Simulation summary

| formula | space group | system | functional | theoretical smallest direct gap [eV] | measured |
|---|---|---|---|---|---|
| (11$\bar{2}$0)-oriented scandium aluminate surface | R3c | thickness t = 7.6 Å | RPBE | 3.817 | - |
| Ga2SeS | P63mc | - | r2SCAN+D3(BJ) | 1.630 | - |
| MgSn$_3$O$_4$ | Pmm2 | 2D slab, 2-layer slab | HSE06@PBE | 2.176 | - |
| Sc2O3 | C2/m | (100) surface, 5.6 Å film | HSE06 hybrid DFT | 5.532 | bulk Sc2O3 (Ia-3): band gap 6.0 eV (approximate) |
| marshite (copper(I) iodide) | - | - | HSEsol | 2.515 | band gap 2.95 eV (298 K) |
| ZrSSe | P3m1 | sheet, 1 layer | HSE06@PBE | 2.318 | - |
| (010)-oriented Bi$_2$Sb$_2$Te$_5$Se surface | Cm | thickness t = 4.3 Å | DFT (PBE) | 1.524 | - |
| (110)-oriented aluminum antimonide surface | F$\bar{4}$3m | thickness t = 17.4 Å | HSE06@PBE | 1.816 | bulk AlSb (F-43m): smallest direct gap 2.22 eV (300 K, optical) |
| (10$\bar{1}$0)-oriented wurtzite cadmium sulfide surface | P6$_3$mc | thickness t = 14.3 Å | HSE06@PBE | 2.288 | bulk CdS (P63mc): band gap 2.42 eV |
| ordered W$_{0.5}$Mo$_{0.5}$S$_2$ | Pmma | 2D slab, 2-layer slab | HSE06@PBE | 2.164 | bulk W0.5Mo0.5S2 (alloy, P63/mmc): smallest direct gap 1.85 eV (photoluminescence) |
| alpha-quartz germanium dioxide | P3$_2$21 | - | r2SCAN meta-GGA | 4.310 | band gap 6.6 eV (hexagonal, quartz type) |
| antimony telluride | R$\bar{3}$m | 2D slab, 1-layer | HSE06 hybrid DFT | 1.275 | - |